{"formula": "CdO", "sg": "P63/mmc", "xc": "r²SCAN+rVV10", "cell volume per atom [Å³ per atom]": 15.4, "expt.": "CdO (Fm-3m): volume 12.94 Å³/atom (diffraction)"}
{"formula": "hexagonal perovskite CsVCl3", "xc": "HSE06", "remark": "not the ground state", "computed band-gap energy [eV]": 3.26}
{"formula": "LaScZn2", "sg": "P4/mmm", "case": "neutral O at an interstitial site (O_{i}), 32-site supercell", "xc": "HSE06", "near-Fermi-level density of states (DOS, window half-width ≈ 0.4 eV) [states/eV per atom]": 0.670}
{"formula": "Pt4Pd4Bi", "sg": "I4/mmm", "case": "(100) facet, 4.2 Å thick film", "xc": "rev-vdW-DF2", "E_vac − EF [eV]": 5.02}
{"formula": "Zn7S5Te2", "sg": "Cm", "xc": "PBEsol", "bulk modulus B [GPa]": 67}
{"formula": "PdNi3B2", "sg": "Fmm2", "case": "neutral vacant Pd site (Va_{Pd}), relative to the pure elements, supercell of 36 atoms", "xc": "HSE06", "remark": "doubtful: it includes the strain energy of another functional's geometry", "defect formation energy [eV]": 1.27}
{"formula": "Nb2Zn3Ga", "sg": "R-3m", "case": "Zr substituting for Nb, 1 in 8", "xc": "MS1", "near-Fermi-level density of states (DOS, window half-width ≈ 0.4 eV) [states/eV per atom]": 0.451}
{"formula": "Ca4SnP", "sg": "P4/mmm", "case": "(101) facet, 8.2 Å thick film", "xc": "r²SCAN", "near-Fermi-level density of states (DOS, window half-width ≈ 0.2 eV) [states/eV per atom]": 0.337}